First-principles data

Compound	Space group	Case	Theory	Remark	Result	expt.
Cl2 N2 Nb1 W1	Cm, #8	-	r²SCAN+rVV10	-	DOS near EF (about ±0.2 eV) 0.263 states/eV per atom	-
sigma-Ta2Al	P42/mnm	-1% uniaxial strain along [110]	PBEsol	-	volume per atom 16.6 Å³/atom	-
C2 Nb1 Ta1	P3m1, #156	-	PBEsol	doubtful: it includes the strain energy of another functional's geometry	total energy minus that of the P-6m2 configuration in which 33% of pairs are unlike -0.660 meV per atom	-
Co1 Ga8 Y2	P4/mmm, #123	-	PBE	-	net spin moment 0.00 μB/atom	-
Hf1 O6 Pb2 Ti1	P4mm, #99	-	MACE-MPA-0 (machine-learned potential)	-	frequency of the lowest Γ-point optical mode (negative values denote imaginary frequencies) -92.92 cm^-1	-
copper(I) bromide	-	2D sheet	PBE	-	conduction band minimum below the vacuum level 3.71 eV	-
C4 Nb1 Ti3	P-43m, #215	uniaxially strained by +2% along [110]	PBE	-	DOS near EF (about ±0.2 eV) 0.402 states/eV per atom	-
Al4 Ni1 Ti1	Amm2, #38	-	r²SCAN+rVV10	-	volume per atom 14.3 Å³/atom	-
indium	I41/amd, #141	-	PET-OMAD-S (machine-learned potential)	without LO-TO splitting	highest optical phonon frequency at Γ 123 cm^-1	-
In2 O5 Zn2	P63/mmc, #194	-	PBEsol	-	a 3.424 Å; unit-cell parameter c 22.75 Å; volumetric mass density 6.332 g/cm3; average distance from each atom to its closest neighbor 2.011 Å	a = 3.376, c = 23.15 Å ((1,2)-type)
Cd1 Mg4 S5	I-4m2, #119	-	PBE	-	me* 0.26 m0	-
As1 Cd1	P63/mmc, #194	-	PET-OMAD-S (machine-learned potential)	-	Hill-averaged shear modulus GH 12.69 GPa; Hill-averaged Young's modulus 35.86 GPa; energy difference ΔE with respect to the Pbca phase 207.7 meV per atom	-
C4 N4 Nb7 Ta1	C2, #5	-	MACE-MPA-0 (machine-learned potential)	-	B0 327 GPa	-
L10 NiPt	P4/mmm, #123	opposite spins on successive (100) layers	LDA	-	net spin moment 0.00 μB/atom	Ni0.5Pt0.5 (alloy, Fm-3m): saturation moment per atom = 0.22 μB (average moment per atom)
Hf1 O6 Pb2 Sn1	I4/m, #87	-0.8% biaxial strain parallel to (100)	PBEsol	-	volume per atom 13.4 Å³/atom	-
Ge3 Si2 Sn1	I-4m2, #119	+0.75% biaxial strain parallel to (001)	PBE	-	strain energy per atom 1.007 meV per atom; mean in-plane stress σ∥ (positive = tensile) 0.867 GPa	-